{"formula": "CCr₂Ge MAX phase", "sg": "P6₃/mmc", "xc": "DFT (LDA)", "bulk modulus K [GPa]": 235, "observed": "bulk modulus = 169 GPa (powder, synchrotron XRD in a diamond anvil cell to 48 GPa)"}
{"formula": "C54 Si₂Ti", "sg": "Fddd", "xc": "B3LYP", "bulk modulus K [GPa]": 135, "observed": "bulk modulus = 148.9 GPa (single crystal, Hill average of Nakamura's measured elastic constants)"}
{"formula": "ClOTi", "sg": "Pmmn", "xc": "HSEsol, Reuss's bound, as under hydrostatic pressure", "bulk modulus K [GPa]": 4, "observed": "bulk modulus = 31 GPa (orthorhombic layered oxyhalide, ambient-pressure phase, 300 K, synchrotron x-ray powder diffraction)"}
{"formula": "chalcopyrite AgGaSe₂", "xc": "PBE0", "bulk modulus K [GPa]": 56, "observed": "bulk modulus = 65 GPa (chalcopyrite)"}
{"formula": "reedmergnerite (BNaO₈Si₃)", "xc": "r²SCAN+D3, Reuss's bound, as under hydrostatic pressure", "bulk modulus K [GPa]": 74, "observed": "bulk modulus = 69.8 GPa (triclinic feldspar, B ordered in T1o, single crystal, 300 K, high-pressure single-crystal X-ray diffraction)"}
{"formula": "face-centered cubic Al", "xc": "DFT-PBE", "bulk modulus K [GPa]": 78, "observed": "bulk modulus = 70 GPa (typical value)"}
{"formula": "O₄SiZr", "sg": "I4₁/amd", "xc": "r²SCAN+D4", "bulk modulus K [GPa]": 229, "observed": "bulk modulus = 227.9 GPa (zircon, single crystal, 298 K, adiabatic, nonmetamict)"}
{"formula": "beta-B₂HfO₅", "xc": "r²SCAN0", "bulk modulus K [GPa]": 254, "observed": "bulk modulus = 223 GPa (single crystal, synchrotron single-crystal X-ray diffraction in a diamond anvil cell)"}
{"formula": "NaO₃Os", "sg": "Pnma", "xc": "B3LYP", "bulk modulus K [GPa]": 163, "observed": "bulk modulus = 152 GPa (orthorhombic perovskite, synchrotron XRD compression to 41 GPa)"}
{"formula": "F₄LiY", "sg": "I4₁/a", "xc": "DFT (LDA)", "bulk modulus K [GPa]": 97, "observed": "bulk modulus = 81 GPa (Voigt average of ultrasonic elastic constants)"}
{"formula": "cubic ClNaO₃", "xc": "r²SCAN0", "bulk modulus K [GPa]": 31, "observed": "bulk modulus = 25.89 GPa (cubic, 298 K, adiabatic, from single-crystal constants, resonance)"}
{"formula": "alpha-Fe₂O₃", "xc": "vdW-DF2", "bulk modulus K [GPa]": 153, "observed": "bulk modulus = 206.6 GPa (hematite, 298 K, adiabatic)"}
{"formula": "cubic BH₄Rb", "sg": "F4̄3m", "xc": "r²SCAN0", "bulk modulus K [GPa]": 14, "observed": "BH4Rb (Fm-3m): bulk modulus = 14.5 GPa"}
{"formula": "Li2GeO3", "sg": "Cmc21", "xc": "BEEF-vdW", "bulk modulus K [GPa]": 70}
{"formula": "orthorhombic Br₃CsPb", "sg": "Pnma", "xc": "PBE0", "bulk modulus K [GPa]": 18, "observed": "bulk modulus = 17.5 GPa (orthorhombic perovskite, 300 K, high-pressure synchrotron powder XRD)"}
{"formula": "YAl2", "sg": "Fd-3m", "xc": "vdW-DF-cx", "bulk modulus K [GPa]": 84, "observed": "bulk modulus = 80 GPa"}
{"formula": "HfO₃Pb", "sg": "Pbam", "xc": "revPBE+D3", "bulk modulus K [GPa]": 128, "observed": "bulk modulus = 142 GPa (orthorhombic perovskite)"}
{"formula": "dhcp La", "sg": "P6₃/mmc", "xc": "B3LYP", "bulk modulus K [GPa]": 26, "observed": "bulk modulus = 27.9 GPa (dhcp, 300 K)"}
{"formula": "AlGdO₃ perovskite", "sg": "Pnma", "xc": "HSEsol", "bulk modulus K [GPa]": 212, "observed": "bulk modulus = 191 GPa (orthorhombic perovskite, single crystal, single-crystal XRD)"}
{"formula": "rock salt SbY", "sg": "Fm3̄m", "xc": "LAK", "bulk modulus K [GPa]": 58, "observed": "bulk modulus = 58 GPa (synchrotron powder X-ray diffraction under pressure)"}
{"formula": "Ni₂O₄Si", "sg": "Fd3̄m", "xc": "vdW-DF3-opt2", "bulk modulus K [GPa]": 213, "observed": "bulk modulus = 223 GPa (γ, spinel, powder, isothermal, assumed K' = 4.0, hydrostatic X-ray compression)"}
{"formula": "γ-N₄Sn₃", "xc": "revPBE", "bulk modulus K [GPa]": 151, "observed": "bulk modulus = 149 GPa (γ, spinel, equation of state)"}
{"formula": "rock salt BaS", "xc": "vdW-DF-cx", "bulk modulus K [GPa]": 47, "observed": "bulk modulus = 55.1 GPa (diamond-anvil powder XRD)"}
{"formula": "Nb4AlC3", "sg": "P63/mmc", "xc": "optB86b-vdW", "bulk modulus K [GPa]": 223}
{"formula": "bcc V", "xc": "PET-OMat, Reuss's bound at 300 K, on a structure that the potential relaxed and DFT didn't", "bulk modulus K [GPa]": 163, "observed": "bulk modulus = 156 GPa (polycrystal, 298 K)"}
{"formula": "alpha-BW", "sg": "I4₁/amd", "xc": "r²SCAN+D4", "bulk modulus K [GPa]": 369, "observed": "bulk modulus = 381 GPa (powder, radial X-ray diffraction in a diamond anvil cell to 36 GPa)"}
{"formula": "pyrite FeS₂", "xc": "optB86b-vdW", "bulk modulus K [GPa]": 165, "observed": "bulk modulus = 141.2 GPa (X-ray diffraction in diamond-anvil cells)"}
{"formula": "wulfenite (MoO₄Pb)", "xc": "SCAN", "bulk modulus K [GPa]": 70, "observed": "bulk modulus = 64 GPa (scheelite type, high-pressure unit-cell compression)"}
{"formula": "rock salt EuS", "sg": "Fm3̄m", "xc": "DFT-PBEsol", "bulk modulus K [GPa]": 60, "observed": "bulk modulus = 61 GPa (high-pressure compression)"}
{"formula": "NdO₃Sc", "sg": "Pnma", "xc": "DFT-HSE06", "bulk modulus K [GPa]": 174}
{"formula": "Al₂Co₃O₁₂Si₃ garnet", "xc": "optB86b-vdW", "bulk modulus K [GPa]": 176}
{"formula": "chalcopyrite CuGaS2", "sg": "I-42d", "case": "on the r2SCAN structure", "xc": "AFQMC, under hydrostatic pressure", "remark": "in a supercell of 8 atoms, carried to the infinite crystal by the RPA", "bulk modulus K [GPa]": 88, "observed": "bulk modulus = 94 GPa (chalcopyrite)"}